DFT results

According to DFT (r2SCAN), CdCo3O4 in P-4m2, #115 (remark: not the ground state) has a density of 5.763 g/cm³, a mean distance to the nearest neighbour of 1.998 Å, a lattice constant a of 3.339 Å, a lattice constant c of 9.131 Å and a mean distance from the Co site to its 4 nearest neighbours of 1.972 Å. According to r2SCAN+rVV10, W2SnSe4STe in Cm has a density of 7.482 g/cm³, a mean distance to the nearest neighbour of 2.542 Å, a lattice constant a of 17.88 Å, a lattice constant b of 3.449 Å, a lattice constant c of 7.350 Å and a β of the conventional cell of 109.6 °. At the DFT (r2SCAN) level, NbRh in Pm-3m shows a density of 10.14 g/cm³, a mean distance to the nearest neighbour of 2.751 Å, a lattice constant a of 3.177 Å and a mean distance from the Nb site to its 8 nearest neighbours of 2.751 Å. According to DFT (r2SCAN), Ta2Fe2MoNi in C2/m has a density of 12.53 g/cm³, a mean distance to the nearest neighbour of 2.568 Å, a lattice constant a of 8.368 Å, a lattice constant b of 4.845 Å, a lattice constant c of 4.981 Å and a β of the conventional cell of 124.5 °. At the DFT (r2SCAN) level, Ti2WCu6 in P6/mmm, #191 shows a density of 9.466 g/cm³, a mean distance to the nearest neighbour of 2.456 Å, a lattice constant a of 7.282 Å, a lattice constant c of 2.524 Å and a mean distance from the W site to its 14 nearest neighbours of 2.702 Å. According to DFT (r2SCAN), ZrMoN2 in Pmmn has a density of 8.117 g/cm³, a mean distance to the nearest neighbour of 2.208 Å, a lattice constant a of 3.142 Å, a lattice constant b of 4.408 Å, a lattice constant c of 6.357 Å and a mean distance from the Mo site to its 6 nearest neighbours of 2.217 Å. At the DFT (r2SCAN) level, LaMnFeSn2 in I-4m2 (remark: not the ground state) shows a density of 7.020 g/cm³, a mean distance to the nearest neighbour of 2.832 Å, a lattice constant a of 4.400 Å, a lattice constant c of 11.90 Å and a mean distance from the Sn site to its 4 nearest neighbours of 2.682 Å. According to hybrid DFT (HSE06), Rb3ClBr2 in P-3m1, #164 has a density of 3.086 g/cm³, a mean distance to the nearest neighbour of 3.418 Å, a lattice constant a of 4.854 Å, a lattice constant c of 11.91 Å and a mean distance from the Rb site to its 6 nearest neighbours of 3.435 Å. According to DFT (r2SCAN), Ag6InSb in P-6m2, #187 has a density of 9.681 g/cm³, a mean distance to the nearest neighbour of 2.945 Å, a lattice constant a of 6.019 Å, a lattice constant c of 4.831 Å and a mean distance from the Ag site to its 12 nearest neighbours of 2.989 Å. At the DFT (r2SCAN) level, InAl4SbP4 in Cm, #8 shows a density of 3.370 g/cm³, a mean distance to the nearest neighbour of 2.413 Å, a lattice constant a of 13.36 Å, a lattice constant b of 4.026 Å, a lattice constant c of 9.851 Å and a β of the conventional cell of 119.4 °. At the DFT (r2SCAN) level, NaRhF6 in R-3 shows a density of 3.813 g/cm³, a mean distance to the nearest neighbour of 1.967 Å, a lattice constant a of 7.229 Å, a lattice constant c of 6.924 Å and a mean distance from the Na site to its 12 nearest neighbours of 2.735 Å. In experiments on it, a = 5.24, c = 14.62 Å (powder XRD). At the DFT (r2SCAN) level, Ag2ZnGeSeTe3 in Cm, #8 shows a density of 5.818 g/cm³, a mean distance to the nearest neighbour of 2.564 Å, a lattice constant a of 8.452 Å, a lattice constant b of 8.583 Å, a lattice constant c of 7.663 Å and a β of the conventional cell of 123.1 °. According to r2SCAN+rVV10, Ti4MoS5Se5 in P3m1, #156 has a density of 4.604 g/cm³, a mean distance to the nearest neighbour of 2.468 Å, a lattice constant a of 3.433 Å, a lattice constant c of 29.78 Å and a mean distance from the Mo site to its 6 nearest neighbours of 2.504 Å. According to DFT (r2SCAN), La2AuAl7 in P4mm has a density of 5.242 g/cm³, a mean distance to the nearest neighbour of 2.715 Å, a lattice constant a of 4.370 Å, a lattice constant c of 11.01 Å and a mean distance from the Au site to its 5 nearest neighbours of 2.558 Å. According to hybrid DFT (HSE06), ordered SnTe0.5S1.5 in R-3m, #166 has a density of 4.880 g/cm³, a mean distance to the nearest neighbour of 2.634 Å, a lattice constant a of 7.787 Å, a lattice constant c of 17.93 Å and a mean distance from Te to its 3 nearest neighbours of 2.882 Å. At the hybrid DFT (HSE06) level, Sr2YSbO6 in C2/m, #12 shows a density of 5.712 g/cm³, a mean distance to the nearest neighbour of 2.113 Å, a lattice constant a of 10.03 Å, a lattice constant b of 5.828 Å, a lattice constant c of 5.854 Å and a β of the conventional cell of 125.0 °.